First-principles data

SrZn2 (P4/nmm) by DFT-PBEsol -> mean atomic volume 23.8 Å³ per atom; vs observed: SrZn2 (Imma): volume 24.28 Å³/atom (diffraction)
CsKRb2Mg4Bi4 (I4mm) by r2SCAN+D3(BJ)-ATM+SOC -> conduction-band effective mass 0.08 m₀
zinc-blende CdS (F-43m), +2.4% [111] uniaxial strain, lateral dimensions fixed by DFT (LDA) -> calculated lowest direct band-gap energy E_dir 0.863 eV; vs observed: unstrained CdS (sphalerite, F-43m): band gap 2.42 eV (298 K)
SrMgZnGa2 (I-4m2), +1.5% biaxial strain parallel to (110) by DFT-HSE06 (remark: without LO-TO splitting) -> highest phonon wavenumber at q = 0 (without LO–TO splitting) 232 1/cm
SiSn (Cm) by DFT-PBEsol -> lowest optical phonon frequency at Γ (imaginary shown as negative) 40.36 1/cm
ScPt (Cmcm) by AM05 -> DOS near EF (about ±0.2 eV) 0.750 states/eV per atom, average electron speed at the Fermi level 3.930 10⁵ m/s
MgAgInAl (Cm) by DFT-HSE06 -> calculated bandgap 0.00 eV
Al5PAs2Sb2 (Imm2) by DFT-r2SCAN -> formation energy from the elements -0.47 eV/atom
Hf2ZrS4Te2 (P3m1) by HSE03 -> DOS near EF (about ±0.2 eV) 0.158 states/eV per atom
TiNi2 (Fd-3m), -1.6% [001] uniaxial strain by PET-OMAD-S (machine-learned potential) -> lowest optical phonon frequency at Γ (imaginary shown as negative) 29.53 1/cm
Ag2CuNbTe4 (P-42m) by PET-OMAD-S (machine-learned potential) -> elastic tensor component C44 11.93 GPa, isotropic Poisson ratio (VRH) 0.268, polycrystalline P-wave velocity 2.567 km s⁻¹, shear sound speed (polycrystalline) 1.445 km s⁻¹, elastic Debye temperature θD 155.5 K
V4Rh (C2/m) by DFT-PBEsol -> DOS near EF (about ±0.2 eV) 0.842 states/eV per atom, modulus of rigidity (Hill average) 87.14 GPa, E_VRH 231.6 GPa, isotropic Poisson ratio (VRH) 0.329, polycrystalline P-wave velocity 6.599 km s⁻¹, shear sound speed (polycrystalline) 3.330 km s⁻¹
ZrIn2Ga (I4/mmm), at 0.5 GPa by DFT-HSE06 -> calculated bandgap 0.00 eV
Sc2SbAsO6 (R3m), +1.6% biaxial strain parallel to (10-10) by DFT-PBEsol -> lowest optical phonon frequency at Γ (imaginary shown as negative) 60.34 1/cm
TiNb5W2Al4 (I4mm), strained +1.2% in shear between [110] and [001] by DFT-HSE06 -> DOS near EF (about ±0.4 eV) 0.527 states/eV per atom, strain energy per atom 0.500 meV per atom, stress in shear 0.858 GPa
1T-TaSe2 by rev-vdW-DF2 (remark: without LO-TO splitting) -> highest phonon wavenumber at q = 0 (without LO–TO splitting) 260 1/cm
InGaS2 (R3m) by r2SCAN+D3(BJ) -> cell parameter a 3.713 Å, lattice parameter c 23.96 Å, density 4.332 g/cc, mean nearest-neighbour distance 2.428 Å, shortest Ga nearest-neighbour distance 2.368 Å, largest Ga–ligand distance in the first coordination shell 2.616 Å
Li6OTe2 (P-3m1) by DFT-PBEsol -> conduction-band effective mass 0.61 m₀
Na2GeTeO6 (R-3), at the lattice parameters of Na2TiTeO6 by TPSS -> calculated bandgap 0.93 eV
MgCdZnS3 (R3m), -1% [11-20] uniaxial strain by DFT-r2SCAN -> lattice parameter c 29.53 Å, density 3.681 g/cc, mean nearest-neighbour distance 2.407 Å, shortest Cd nearest-neighbour distance 2.506 Å, largest Cd–ligand distance in the first coordination shell 2.536 Å, average Poisson strain 0.323 %
HfSe3 (P21/m), +0.75% shear strain between [100] and [010] by r2SCAN+D3(BJ) -> mean nearest-neighbour distance 2.531 Å, shortest Hf nearest-neighbour distance 2.706 Å, largest Hf–ligand distance in the first coordination shell 2.872 Å
CaYTiPt2 (I-4m2) by r2SCAN+SOC -> DOS near EF (about ±0.2 eV) 0.781 states/eV per atom
HfTiZn (P4/nmm) by DFT-PBEsol -> elastic tensor component C33 151.3 GPa, elastic tensor component C44 105.9 GPa, isotropic Poisson ratio (VRH) 0.294, polycrystalline P-wave velocity 4.587 km s⁻¹, shear sound speed (polycrystalline) 2.476 km s⁻¹, elastic Debye temperature θD 317.8 K
WZ AlAs, at 1 GPa by MS2 -> mean atomic volume 22.7 Å³ per atom; vs observed: AlAs (F-43m) at ambient pressure: volume 22.67 Å³/atom (diffraction)
YZrNi4Al2 (P-6m2) by DFT-HSE06 -> DOS near EF (about ±0.2 eV) 0.568 states/eV per atom, modulus of rigidity (Hill average) 48.18 GPa, E_VRH 128.0 GPa, elastic tensor component C11 213.2 GPa, elastic tensor component C12 98.61 GPa, elastic tensor component C13 81.28 GPa
Ba2ScTaO6 (P4/mmm) by DFT-PBEsol -> mean atomic volume 13.8 Å³ per atom
MoReS3Te (P3m1) by HSE06+D3(BJ) (remark: without LO-TO splitting) -> highest phonon wavenumber at q = 0 (without LO–TO splitting) 491 1/cm
CsRbCd2Sb2 (P4mm) by DFT-PBEsol -> lowest optical phonon frequency at Γ (imaginary shown as negative) 23.70 1/cm
AlVO4 (F-43m) by DFT-HSE06 -> mean atomic volume 20.7 Å³ per atom
Cs4Mg2Zn2As3P (Fmm2) by DFT-r2SCAN -> harmonic average of the effective mass of holes over crystal directions 0.611 m₀, modulus of rigidity (Hill average) 16.12 GPa, E_VRH 38.16 GPa, isotropic Poisson ratio (VRH) 0.183, polycrystalline P-wave velocity 3.021 km s⁻¹
CsK2AsO4 (I-42m), at 10 GPa by r2SCAN+D4 -> mean atomic volume 16.6 Å³ per atom
Sr4SnS5 (R-3m) by DFT-PBEsol -> elastic tensor component C13 39.34 GPa, elastic tensor component C33 87.40 GPa, elastic tensor component C44 44.12 GPa, isotropic Poisson ratio (VRH) 0.248, polycrystalline P-wave velocity 4.976 km s⁻¹, shear sound speed (polycrystalline) 2.879 km s⁻¹